[a Pourbaix diagram (r2SCAN, with tabulated energies of ions and oxides)] monoclinic HfSi2O6 (C2/c), pH: 7: driving force to decompose in water at pH 7 and 1.23 V = 0.06 eV per atom, share of its atoms other than O and H that dissolve or leave as gas at pH 7 and 1.23 V = 33 %, volume of the solids with oxygen that it turns into at pH 7 and 1.23 V, over its own = 0.6
[r2SCAN] Cu2HgGeTeS3 (Cm): density = 5.91 g/cm³, energy above competing phases = 73 meV/atom, cohesive energy = 3.20 eV/atom
[r2SCAN] stannite CdCu2SiTe4 (I-42m), neutral Cu vacancy defect: change of the net moment by a vacancy = 0.00 μB
[r2SCAN] Y2Ge (P-62m), (11-20) surface: surface energy = 1.15 J/m2